{"compound": "ordered In0.5Ga0.5As", "space_group": "No. 156", "system": "under biaxial strain of +3% in the (11-20) plane, other dimensions fixed", "method": "GFN1-xTB (tight binding)", "strain energy Es [meV per atom]": 18.33, "average of the two in-plane principal stresses (tension taken as positive) [GPa]": 3.620}
{"compound": "CdSn2Se2Te", "space_group": "No. 15", "system": "C2 ordering, 56% unlike pairs", "method": "rev-vdW-DF2", "vL (polycrystal) [km s⁻¹]": 3.403, "transverse elastic wave velocity in the polycrystal [km s⁻¹]": 1.904, "Debye temperature ΘD from the average sound velocity [K]": 205.8}
{"compound": "ordered Ge0.125Si0.875", "space_group": "No. 6", "system": "uniaxial strain ε = -1.2% along [001]", "method": "r2SCAN", "distance from Ge to its farthest first-shell neighbor [Å]": 2.407, "average strain perpendicular to the loading direction [%]": 0.217}
{"compound": "hexagonal close-packed rhenium", "system": "ε_biax = -0.75% in the (0001) plane", "method": "PBEsol", "a-axis length [Å]": 2.730, "c lattice constant [Å]": 4.464, "mass per unit volume [g/cm^3]": 21.46, "average nearest-neighbour interatomic distance [Å]": 2.730, "shortest Re nearest-neighbour distance [Å]": 2.730, "distance from Re to its farthest first-shell neighbor [Å]": 2.732, "measured": "unstrained Re (hcp, P63/mmc): density = 21010 kg/m³; unstrained Re (hexagonal, P63/mmc): a = 2.76, c = 4.46 Å"}
{"compound": "NbMoSe3S", "space_group": "No. 156", "method": "rev-vdW-DF2", "DOS(EF) [states/eV per atom]": 0.511, "polycrystalline shear modulus in the Voigt-Reuss-Hill approximation [GPa]": 27.47, "Young's modulus (Voigt–Reuss–Hill average) [GPa]": 69.62, "elastic stiffness c11 [GPa]": 165.5, "elastic stiffness c12 [GPa]": 47.53, "elastic stiffness c13 [GPa]": 12.25}
{"compound": "CdGePAs", "space_group": "No. 160", "system": "uniaxial strain ε = -1% along [0001]", "method": "LDA", "calculated bandgap energy [eV]": 0.00}
{"compound": "Cu3TaAs2I2", "space_group": "No. 35", "method": "PBEsol", "lowest zone-center optical phonon frequency (negative if imaginary) [1/cm]": 55.28}
{"compound": "Na2FeO4 (sodium ferrate(VI))", "space_group": "No. 63", "method": "PET-OMat-S (machine-learned potential)", "lowest zone-center optical phonon frequency (negative if imaginary) [1/cm]": 45.37}
{"compound": "Ca2AgAuP2", "space_group": "P-6m2", "method": "PET-OMat-S (machine-learned potential)", "enthalpy of formation [eV/atom]": -0.82}
{"compound": "FePdNiPt", "space_group": "No. 123", "system": "ε_biax = +2.4% in the (001) plane", "method": "WC", "total magnetic moment per atom [μB/atom]": 1.11}
{"compound": "BaSnO3 (barium tin oxide)", "space_group": "No. 221", "system": "at the lattice parameters of BaPbO3", "method": "LDA", "polycrystalline shear modulus in the Voigt-Reuss-Hill approximation [GPa]": 75.12, "Young's modulus (Voigt–Reuss–Hill average) [GPa]": 176.5, "elastic stiffness c11 [GPa]": 179.0, "elastic stiffness c12 [GPa]": 46.11, "elastic stiffness c44 [GPa]": 81.53, "polycrystalline Poisson's ratio ν (Hill average)": 0.175, "measured": "unstrained BaSnO3 (Pm-3m): Poisson's ratio = 0.221 (polycrystal, 95% dense, ultrasonic pulse-echo); unstrained BaSnO3 (cubic, Pm-3m): shear modulus = 99.9 GPa (ceramic, 298 K, about 95% dense), Young's modulus = 244 GPa (ceramic, 298 K, about 95% dense)"}
{"compound": "SrCaMg4Sb4", "space_group": "P2/m", "method": "PBEsol", "effective mass of electrons [m0]": 0.29}
{"compound": "GaAlBi2", "space_group": "P-4m2", "system": "+2% uniaxial strain along [001], other dimensions held", "method": "PET-OMat-S+D3(BJ) (machine-learned potential)", "lowest zone-center optical phonon frequency (negative if imaginary) [1/cm]": 34.65}
{"compound": "Hf2RuTiO8", "space_group": "C222", "method": "MACE-MPA-0 (machine-learned potential)", "remark": "without LO-TO splitting", "maximum zone-center phonon frequency (no LO-TO splitting) [1/cm]": 741}
{"compound": "AuCuV2Se4", "space_group": "No. 187", "system": "pressurized to 15 GPa", "method": "PBEsol+SOC", "calculated bandgap energy [eV]": 0.00}
{"compound": "Li4NH", "space_group": "I41/a", "system": "-1% biaxial strain in the (100) plane", "method": "PBEsol", "atomic volume [Å³/atom]": 9.4, "measured": "unstrained Li4NH (I41/a): volume = 9.79 Å³/atom (293 K, diffraction)"}
{"compound": "ordered Zn0.8Hg0.2Te", "space_group": "No. 44", "method": "PBE", "transverse elastic wave velocity in the polycrystal [km s⁻¹]": 1.843, "Debye temperature ΘD from the average sound velocity [K]": 195.2}
{"compound": "WTaSe2Te2", "space_group": "No. 187", "method": "rev-vdW-DF2", "density of states N(E) averaged over approximately EF ± 0.2 eV [states/eV per atom]": 0.548}
{"compound": "Ba2TiRuO6", "space_group": "No. 123", "system": "ε_biax = -0.5% in the (001) plane", "method": "PBEsol", "remark": "doubtful", "total magnetic moment per atom [μB/atom]": 0.06}
{"compound": "EuNiPdAl9", "space_group": "No. 187", "method": "SevenNet-l3i5 (machine-learned potential)", "atomic volume [Å³/atom]": 18.2}
{"compound": "WSeTe", "system": "2D form, -2% in-plane biaxial strain", "method": "PBEsol", "average nearest-neighbour interatomic distance [Å]": 2.582, "distance between the outermost atomic planes [Å]": 3.549, "shortest W nearest-neighbour distance [Å]": 2.525, "distance from W to its farthest first-shell neighbor [Å]": 2.697}
{"compound": "MgCrPBr", "space_group": "No. 25", "system": "+1.5% shear deformation between [010] and [001]", "method": "PBEsol", "average nearest-neighbour interatomic distance [Å]": 2.436, "shortest Mg nearest-neighbour distance [Å]": 2.455, "distance from Mg to its farthest first-shell neighbor [Å]": 2.689}
{"compound": "TiNbCSi", "space_group": "R3m", "system": "at 6 GPa", "method": "rev-vdW-DF2", "calculated bandgap energy [eV]": 0.00}
{"compound": "ordered Sc0.25Ga0.75N", "space_group": "No. 187", "system": "pressurized to 1.5 GPa", "method": "LDA", "atomic volume [Å³/atom]": 11.3}
{"compound": "Sc2InAlO6", "space_group": "R3", "system": "at 4 GPa", "method": "PBEsol", "calculated bandgap energy [eV]": 3.95}
{"compound": "Al4P2AsSb", "space_group": "Pmm2", "system": "+1% uniaxial strain along [100]", "method": "PBEsol", "calculated bandgap energy [eV]": 0.60}
{"compound": "Pb3S2Se", "space_group": "No. 139", "system": "ε_biax = +0.5% in the (001) plane", "method": "PBEsol", "a-axis length [Å]": 4.246, "c lattice constant [Å]": 17.89, "mass per unit volume [g/cm^3]": 7.874, "average nearest-neighbour interatomic distance [Å]": 2.946, "shortest Se nearest-neighbour distance [Å]": 3.003, "distance from Se to its farthest first-shell neighbor [Å]": 3.039}
{"compound": "rock-salt silver(I) bromide", "space_group": "No. 225", "system": "ε_biax = -1% in the (111) plane", "method": "PBEsol", "a-axis length [Å]": 5.666, "mass per unit volume [g/cm^3]": 6.859, "average nearest-neighbour interatomic distance [Å]": 2.833, "shortest Ag nearest-neighbour distance [Å]": 2.833, "distance from Ag to its farthest first-shell neighbor [Å]": 2.833, "strain along the (111) plane normal [%]": 1.549, "measured": "unstrained AgBr (Fm-3m): a = 5.775 Å, density = 6.476 g/cm³"}
{"compound": "GeBi2Te4", "system": "sheet, -1% uniaxial strain along a shortest lattice vector", "method": "PBEsol", "effective mass of electrons [m0]": 0.09}
{"compound": "Pb2GeGa5", "space_group": "No. 156", "system": "at the lattice parameters of Sn2GeGa5", "method": "optB88-vdW", "remark": "doubtful", "density of states N(E) averaged over approximately EF ± 0.2 eV [states/eV per atom]": 0.355}
{"compound": "Na4PNBr2", "space_group": "No. 156", "method": "PBE", "density of states N(E) averaged over approximately EF ± 0.2 eV [states/eV per atom]": 0.191}
{"compound": "SbNbBi2F2", "space_group": "No. 187", "method": "PBE+D3(BJ)", "atomic volume [Å³/atom]": 20.5}